Pm2MgO4 (Pbam) / r2SCAN meta-GGA / formation energy: -3.36 eV/atom
FeOCl·H₂O (P2₁) / r²SCAN+rVV10 / formation energy: -1.22 eV/atom
tantalum monoboride (I4₁/amd) / DFT (PBE) / formation energy: -0.80 eV/atom
antimony(III) oxyfluoride (P-42₁m) / DFT (PBE) / formation energy: -1.69 eV/atom
rock-salt gadolinium monotelluride / r2SCAN meta-GGA / formation energy: -1.56 eV/atom
Li₃Cu₂Ga₅Se₁₀ (C222) / r²SCAN+rVV10 / formation energy: -0.84 eV/atom
ZrPd2Si2 (I4/mmm), no spin / DFT (PBE) / formation energy: -0.79 eV/atom
FeTaCl7 (P42/mmc) / r²SCAN+rVV10 / formation energy: -1.43 eV/atom
Li2MgHfO4 (P2/m) / r2SCAN meta-GGA / formation energy: -2.94 eV/atom
MnFeCoIr (F-43m) / r2SCAN meta-GGA / formation energy: -0.25 eV/atom
Ba₂Fe₃NiAs₄ (P-1) / r2SCAN meta-GGA / formation energy: -0.69 eV/atom
GeSe·2H₂O (Cmc2₁) / r²SCAN+D4 / formation energy: -0.79 eV/atom
silicon diarsenide (P3m1) / r²SCAN+rVV10 / formation energy: 0.01 eV/atom; vs expt.: SiAs2 (Pbam): formation enthalpy = -11.1 kJ/mol (298 K, direct synthesis drop calorimetry)
Li2Ca3Zn2As4 (P-3m1) / r²SCAN+rVV10 / formation energy: -1.01 eV/atom
UOsB4 (Pbam) / r2SCAN meta-GGA / formation energy: -0.53 eV/atom
AgBiCd₂Se₄ (P3m1) / r2SCAN meta-GGA / formation energy: -0.48 eV/atom
Zn₂SeS (I-42d) / HSEsol / formation energy: -0.91 eV/atom
Na₃TaTe₄ (P-43m) / DFT (PBE) / formation energy: -0.62 eV/atom
NaLi5B2N4 (Cmcm) / r2SCAN meta-GGA / formation energy: -0.89 eV/atom
KAuO (I4/mmm) / r²SCAN+rVV10 / formation energy: -0.95 eV/atom
LuY₃O₆ (R-3) / DFT (PBE) / formation energy: -3.55 eV/atom
Zr₂Ta₃Os₂Ir₃ (Immm) / DFT (PBE) / formation energy: -0.54 eV/atom
Re₄CoOsIr₂ (Amm2) / r2SCAN meta-GGA / formation energy: -0.18 eV/atom
TlAg₃Te₂ (Pm) / DFT (PBE) / formation energy: -0.10 eV/atom
potassium hexachloromolybdate(IV) (Fm-3m) / DFT (PBE) / formation energy: -1.45 eV/atom; vs expt.: formation enthalpy = -1475 kJ/mol (single crystal, 298 K)
Th₂TcN₃ (Immm) / r2SCAN meta-GGA / formation energy: -1.47 eV/atom
orthorhombic lanthanum lutetium oxide / DFT (PBE) / formation energy: -3.46 eV/atom
Ta₂Ni₂In (P4/mbm) / r2SCAN meta-GGA / formation energy: -0.15 eV/atom
W₃CoB (Cmcm), NSP calculation / r2SCAN meta-GGA / formation energy: 0.12 eV/atom
CaMnGe (P6₃/mmc) / r2SCAN meta-GGA / formation energy: -0.46 eV/atom
LaAg (Pnma) / r2SCAN meta-GGA / formation energy: -0.27 eV/atom
U₃Ir₄Ge₄ (P-4m2) / r2SCAN meta-GGA / formation energy: -0.65 eV/atom